DFT results

Crystal & Symmetry & Case & Theory & Remark & Result & expt. \\
\hline
Cs2U2O7 & C2/m & +2.25% biaxial strain in the (001) plane & hybrid DFT (HSE06) & - & calculated Eg^dir 3.546 eV & - \\
monoclinic C18H8N4S2 & C2/m & - & HSE06+D3(BJ) & - & calculated VBM–CBM gap 1.5 eV & - \\
BiVCl6 & R-3 & - & r²SCAN+SOC & - & magnetic moment 0.2 Bohr magnetons per atom & - \\
monoclinic C6N6O3 & P21 & - & HSE06+D3 & - & calculated Eg^dir 4.048 eV & - \\
tetragonal YTi2Ir2 & I4/mmm & - & DFT-PBEsol & - & calculated VBM–CBM gap 0.0 eV & - \\
NbRu4Al3 & Cmmm & +1.6% biaxial strain in the (100) plane & DFT (r2SCAN) & - & density of electronic states g(E) within roughly 0.2 eV on either side of the Fermi level 0.437 states/eV per atom; energy relative to the unstrained structure 9.619 meV atom⁻¹; average of the two in-plane principal stresses (tension taken as positive) 6.788 GPa & - \\
orthorhombic MoPSb & Cmc21 & (100) plane strained biaxially by -2.4%, remaining dimensions unchanged & DFT (r2SCAN) & - & calculated VBM–CBM gap 0.0 eV & - \\
triclinic C18H14O2S2 & P-1 & at p = 1 GPa & r²SCAN+D3(BJ)-ATM & - & volume 10 Å³ per atom & C18H14O2S2 (P-1) at ambient pressure: volume 10.94 Å³/atom (293 K, diffraction) \\
cubic Ta & Im-3m & shear strain of +2.25% between the [001] and [110] directions & hybrid DFT (HSE06) & - & calculated VBM–CBM gap 0.0 eV & unstrained Ta (Im-3m): band gap 0 eV (a metal, no gap) \\
Ba2CaTaO6 & C2/m & -1% biaxial strain in the (001) plane & DFT (r2SCAN) & - & calculated VBM–CBM gap 0.0 eV & - \\
monoclinic C9H9ClO3 & P21 & at p = 1.5 GPa & r²SCAN+D3(BJ) & without LO-TO splitting & highest phonon wavenumber at q = 0 (without LO–TO splitting) 3242 1/cm & - \\
tetragonal TiCo2Sn & P4/mmm & +1% (001) biaxial strain & DFT (r2SCAN) & - & magnetic moment 0.5 Bohr magnetons per atom & TiCo2Sn (Fm-3m): net moment 0.492 μB/atom (at 5 K, by SQUID magnetometry, on a polycrystal) \\
orthorhombic PtAu2Cu4 & Cmmm & - & DFT-PBEsol & doubtful & lattice parameter a 3.473 Å; unit-cell edge length b 20.59 Å & - \\
orthorhombic Hg3Ag & Pmm2 & - & hybrid DFT (HSE06) & - & calculated VBM–CBM gap 0.0 eV & - \\
monoclinic Ba2SrAl2As4 & C2/m & - & DFT (r2SCAN) & - & volume 28 Å³ per atom & - \\
wurtzite CdTe & P63mc & +1.6% biaxial strain in the (10-10) plane & MACE-MPA-0+D3(BJ) (machine-learned potential) & - & energy relative to the unstrained structure 2.846 meV atom⁻¹; average of the two in-plane principal stresses (tension taken as positive) 0.819 GPa & - \\